Calculations on trigonal NbSiC₂ (P3m1) with DFT-LDA yield a mean density of states in a window of roughly ±0.4 eV centred on EF of 0.278 states/eV per atom.
Calculations on tetragonal CaCo₂As₂ (I4/mmm) with DFT (PBEsol) yield a mean density of states in a window of roughly ±0.4 eV centred on EF of 0.672 states/eV per atom and a largest atomic spin magnetic moment of 0.646 μB. Measurements on it find an ordered moment of 0.37 μB (for Co, 10 K, saturation magnetisation).
Calculations on δ-MoN (P6₃mc) with r2SCAN meta-GGA yield a mean density of states in a window of roughly ±0.4 eV centred on EF of 0.373 states/eV per atom.
With r2SCAN meta-GGA, we obtain for a neutral Si vacancy in fluorite-type CoSi2 (Fm-3m) (48-atom cell) a mean density of states in a window of roughly ±0.4 eV centred on EF of 0.397 states/eV per atom.